Computed values

Q: What does PBEsol give for NbTiSi₄ (010) (#38) (3.5 Å film)?
A: The mean distance to the nearest neighbour is 2.463 Å, the distance between the film's outermost nuclei is 3.173 Å and the shortest distance between two atoms is 2.366 Å.

Q: What does PBEsol give for Nᵢ⁰ in Hf₂N₂O (#139) (25-atom cell) (remark: doubtful)?
A: The calculated widest gap near the Fermi level is 1.025 eV.

Q: What does PET-OMat-S (machine-learned potential) give for Hf_{Ti} in L12 Pd₃Ti (1 in 8)?
A: The substitution energy is -0.86 eV.

Task: estimate the rVV10 result for a 2D form of NbTaPdSe₆ (#8) (2 layers).
Answer: density of states within about 0.2 eV of the Fermi level 0.159 states/eV per atom

Q: What does PET-OMAD-S (machine-learned potential) give for In₂PAs (#122)?
A: The volume is 26.8 Å³/atom.

Task: estimate the PBE0+D4 result for corundum (Al₂O₃).
Answer: calculated widest gap near the Fermi level 8.436 eV and calculated gap between filled and empty levels 8.436 eV
When Al2O3 (R-3c) is measured, the band gap is 8.8 eV.

Q: What does r2SCAN give for Zr₅HfC₂N₄ (#6)?
A: The density of states within about 0.4 eV of the Fermi level is 0.273 states/eV per atom and the energy of mixing from Hf3CN2 and Zr3CN2 in the P21/m structure is -0.699 meV/atom.

Q: What does r2SCAN+rVV10 give for Sb_{Ge} in Ti₄GeC₃ (#215) (1 in 4) (remark: doubtful: it includes the strain energy of another functional's geometry)?
A: The substitution energy is -0.14 eV.

Q: What does PBE give for Al₂TaTi (#47)?
A: The density of states within about 0.4 eV of the Fermi level is 0.635 states/eV per atom.

Q: What does PBE+D3(BJ) give for a neutral Se-on-S antisite (site 2 of 7) in NbW3S7Se (P3m1) (36-atom cell, from the pure elements)?
A: The formation energy is 0.52 eV.

Task: estimate the LDA result for Pb2Cd2Se3S (I4/mmm) (remark: doubtful: the cell and its end members may not have kept one structure).
Answer: energy of mixing from PbCdS2 and PbCdSe2 in the P4/mmm structure -1.064 meV/atom

Q: What does PBE give for Ga₄SbAs₃ (#215)?
A: The formation energy is -0.28 eV/atom.